{"compound": "Rb2LiRhBr6", "space_group": "P-3m1", "method": "r²SCAN+rVV10", "computed band gap [eV]": 1.66}
{"compound": "BaIn2Te4", "space_group": "I422", "method": "hybrid DFT (HSE06)", "computed least direct gap [eV]": 1.94}
{"compound": "Cs2Nb3TcO12", "space_group": "R3m", "method": "r²SCAN, of the electrons alone, at long wavelengths", "refractive index": 2.237, "birefringence": 0.022}
{"compound": "Ba3SiO", "space_group": "R-3c", "experiment": "Ba3SiO (orthorhombic inverse perovskite, Pnma): band gap 0.62 eV (ceramic, 300 K, diffuse reflectance)", "method": "hybrid DFT (HSE06)", "computed band gap [eV]": 0.45}
{"compound": "BeF4Li2", "space_group": "Fddd", "method": "hybrid DFT (HSE06)", "computed band gap [eV]": 10.52}
{"compound": "Br2CdGa2Ge2Te2", "space_group": "P-3m1", "method": "r²SCAN+D4", "density [g/cm³]": 5.26, "energy above competing phases [meV/atom]": 3}
{"compound": "Cd3Cl2I4", "space_group": "Pmmn", "method": "r²SCAN+rVV10", "density [g/cm³]": 5.18, "cohesive energy [eV/atom]": 2.30}
{"compound": "Be8Fe4Sc", "space_group": "I4/mmm", "method": "DFT (PBE)", "net magnetic moment [μB per atom]": 0.23}